DFT results

* baddeleyite-type NbNO (P21/c), +1.5% biaxial strain in the (010) plane, other dimensions held: DSH calculated band gap 3.02 eV; vs lab value: NbNO (P21/c): band gap 2.1 eV (film)